At the PET-OMat-S (machine-learned potential) level, ordered Sc₀.₆In₀.₄N [Immm, #71] (pressurized to 20 GPa) shows a mean atomic volume of 11 Å^3/atom. According to rev-vdW-DF2, SnCdO₂ [Cm, #8] has a mean atomic volume of 16 Å^3/atom. At the PET-OMat-S (machine-learned potential) level, ordered Zr₀.₅Ti₀.₅Ge [Pmmn, #59] (pressurized to 6 GPa) shows a mean atomic volume of 17 Å^3/atom. According to DFT (PBEsol), Ag₂Li₃F₅ [I4/mmm, #139] has a mean atomic volume of 10 Å^3/atom. At the DFT-LDA level, H₂CdO₂ [P3̄m1, #164] shows a mean atomic volume of 9 Å^3/atom. In experiments on H2CdO2 (Cm), the volume is 9.85 Å³/atom (diffraction). At the PET-OMat-S (machine-learned potential) level, NaPb [Pm3̄m, #221] shows a mean atomic volume of 29 Å^3/atom. When NaPb (I41/acd) is measured, the volume is 31.04 Å³/atom (diffraction). According to MACE-MPA-0 (machine-learned potential), ordered PtGe₀.₅Si₀.₅ [Pmn2₁, #31] (pressurized to 20 GPa) has a mean atomic volume of 15 Å^3/atom. At the DFT (PBE) level, ordered Mg₀.₅Zn₀.₅Te [P4̄m2, #115] shows a mean atomic volume of 32 Å^3/atom.